Formula; Space group; System; Theory; Remark; Result; expt.
BeTa4B; P4/nbm; -; r²SCAN; -; magnetic moment per atom 0.00 Bohr magnetons per atom; -
Sr2LuTaN4; P2/m; -; HSE06; -; "calculated minimum direct band gap 0.54 eV; density ρ 8.56 g/cc; decomposition energy (negative if stable) 171 meV/atom"; -
AuI2Br; P21/c; -; HSE06; -; calculated minimum direct band gap 1.40 eV; -
Co2NBr; C2; -; r2SCAN+rVV10; -; ΔHf 0.01 eV/atom; -
GaAgGeSe4; I-4; -; r2SCANh; -; "calculated minimum direct band gap 2.39 eV; density ρ 5.17 g/cc; decomposition energy (negative if stable) 0 meV/atom"; "Ag0.5Ga0.5Ge0.5Se2 (alloy, I-42d): band gap 2.01 eV (UV-Vis diffuse reflectance); GaAgGeSe4 (tetragonal, I-42d): density 5.389 g/cm³ (calculated from X-ray cell)"
Al3PdTb2; Pmna; -; PBE; 4f moments left out; magnetic moment per atom 0.00 Bohr magnetons per atom; -
Ru2LaAs2; I4/mmm; NM calculation; r²SCAN; -; ΔHf -0.86 eV/atom; -
UOI; P4/nmm; compare: mixture; LDA against the same mixture; -; formation energy with respect to competing phases (LDA) 54 meV/atom; -
PdFr2Br4; Cmce; -; r2SCAN+rVV10; -; "density ρ 5.58 g/cc; decomposition energy (negative if stable) -6 meV/atom"; -
CdTl2BrCl3; P21/m; -; PBE; -; calculated energy band gap 3.55 eV; -
CoNbB; Pnma; NM calculation; r²SCAN; -; "density ρ 8.31 g/cc; cohesive energy 6.30 eV/atom; density of states at the Fermi level 0.75 per eV per atom"; -
Be2Co; P6422; -; r²SCAN; -; magnetic moment per atom 0.10 Bohr magnetons per atom; -
CaLa2Au3Pb3; Imm2; -; r²SCAN; -; magnetic moment per atom 0.00 Bohr magnetons per atom; -
6R-lead(II) iodide; R-3m; -; PBE; -; "density ρ 5.13 g/cc; decomposition energy (negative if stable) -674 meV/atom; cohesive energy 2.53 eV/atom"; PbI2 (P-3m1): density 6.12 g/cm³, cohesive energy 2.031 eV per atom (298 K)
cesium hexachloroniobate(V); F-43m; -; r²SCAN; -; ΔHf -1.78 eV/atom; -
Pb4LiCs3; Cmcm; -; PBE; -; atomic volume 49.2 A^3/atom; -
RhRuMn2; Fm-3m; -; r²SCAN; -; magnetic moment per atom 0.00 Bohr magnetons per atom; -
sodium perrhenate; P-43m; -; r²SCAN; -; bulk elastic modulus 33 GPa; -
Rb4CsF5; C2/m; compare: mixture; PBEsol; -; "volume V from the PBE functional revised for solids (PBEsol) 25.24 A^3/atom; E_f (PBEsol) -2.622 eV/atom"; -
CrVO5; Pnma; -; r2SCAN+rVV10; -; bulk elastic modulus 46 GPa; -
IrTiK2O6; Fm-3m; -; r²SCAN; -; "density ρ 5.85 g/cc; cohesive energy 4.98 eV/atom; density of states at the Fermi level 0.115 per eV per atom"; -
HIClO; P-1; -; r2SCAN+D4; -; ΔHf -0.33 eV/atom; -
GaZnHf2; I4/mmm; -; PBE; -; "G 48 GPa; Young's modulus E 127 GPa"; -
Cu2TiSi2; I4/mmm; -; r2SCAN+rVV10; -; magnetic moment per atom 0.00 Bohr magnetons per atom; -
Rb4PdSb4; C2/m; -; r2SCAN+rVV10; -; magnetic moment per atom 0.00 Bohr magnetons per atom; -
TiNbBO; Cmcm; -; PBE; -; atomic volume 10.7 A^3/atom; -
VCl2·2H2O; C2/m; -; r2SCAN+U+rVV10; -; ΔHf -1.29 eV/atom; -
RbSnI3; Pnma; -; r²SCAN; -; "density ρ 4.33 g/cc; decomposition energy (negative if stable) 8 meV/atom; cohesive energy 2.58 eV/atom"; -
ThIrAs; P63mc; -; PBE; -; magnetic moment per atom 0.00 Bohr magnetons per atom; -
Pt2ErSi; Pnma; -; PBE; -; atomic volume 17.4 A^3/atom; -
RbSnF3; P63mc; -; PBEsol; -; calculated energy band gap 4.36 eV; -
BeCu2O3; Cmc21; -; r²SCAN; -; "largest site-resolved magnetic moment 0.65 μ_B; Js 0.41 T; magnitude of the spin polarization at the Fermi level 100 %; FM stabilisation energy against the most favourable competing order 43 meV per magnetic atom"; -